DFT results

As measured, Mg2SiO4 (Fd-3m) has a volume of 9.36 Å³/atom (diffraction). DFT (PBE) predicts that Mg2SiO4 in Fd-3m has a volume of 9.7 Å³/atom.
PBE+D3(BJ) predicts that WPBr in P-6m2 has a volume of 17.8 Å³/atom.